Computed values

[HISS] Li3PTe4 (I-42m): mean atomic volume = 29.4 Å3/atom
[DFT-PBEsol] La6Cu3Ni (Amm2) (remark: doubtful: the cell and its end members may not have kept one structure): E_mix (ref. La3Cu2 and La3Ni2, both I4/mmm) = 0.925 meV atom⁻¹
[PET-OMAD-S (machine-learned potential)] BaAg2Sn2 (I4/mmm): mean atomic volume = 26.0 Å3/atom; vs measured: volume 26.26 Å³/atom (diffraction)
[DFT (r2SCAN)] Rb4CdP2 (R-3m): minimum optical phonon frequency ω_min at the Γ point (imaginary modes negative) = 37.98 1/cm, isotropic average of the lattice thermal conductivity tensor at 300 K = 0.968 W m-1 K-1, phonon thermal conductivity κph in the plane normal to c at 300 K = 1.015 W m-1 K-1, lattice thermal conductivity κL along c at 300 K = 0.875 W m-1 K-1, directionally averaged lattice thermal conductivity at 300 K without isotope scattering = 0.972 W m-1 K-1